DFT results

strontium cobalt nitride Sr3CoN3 (space group P63/m); r2SCAN; volume 19 Å³/atom
I2 Mn1 O6 (space group P21); r²SCAN+U; largest atomic moment 4.23 μB; magnetisation 0.00 T; lead of parallel spins over the best other order -4 meV per magnetic atom; vs lab value: ordered moment 4.26 μB (for Mn, 1.6 K, neutron powder diffraction)